DFT results

Formula, Space group, Theory, Elastic Debye temperature θD [K], measured
BaAgBi, P-6m2, PBEsol, 176.6, "BaAgBi (P63/mmc): Debye temperature 173 K (single crystal, calorimetric, low-temperature Cp/T fit with T^3 and T^5 terms)"
CsTiO6Br, P312, PBEsol, 307.2, -